SbGaSe2Te (space group Cm) was studied in PBE+D3(BJ), where its theoretical E_gap equals 0.00 eV. Within DFT (LDA), the (010) surface of Rh2SiGe (space group Pmc21) (6.4 Å film) is found to have a theoretical E_gap of 0.00 eV. Within r2SCAN+D4, the (100) orthorhombic CdZn₂O₃ surface (space group #36) (10.2 Å thick film) is found to have a theoretical E_gap of 1.26 eV. In experiments on AlN (P63mc), the band gap is 6.0 eV (wurtzite, 300 K). Within DFT (PBEsol), wurtzite aluminum nitride (space group #186) is found to have a theoretical E_gap of 3.90 eV. Within PBE+D3(BJ), a sheet of SnZnTe2 (space group R3m) (1 layer) is found to have a theoretical E_gap of 1.01 eV. As measured, bulk AgO (P21/c) has a band gap of 1.1 eV (upper end of a quoted experimental range). The (001) surface of AgO (space group I41/a) (11.5 Å film) was studied in DFT (PBEsol), where its theoretical E_gap equals 0.25 eV. Within HSE06@PBE, the (101) tetragonal SrBaCl₄ surface (space group #123) (12.3 Å thick film) is found to have a theoretical E_gap of 6.53 eV. When CaI2 (P-3m1) is measured, the band gap is 6.0 eV. Within HSE06@PBE, CaI2 (space group Pnnm) is found to have a theoretical E_gap of 4.73 eV.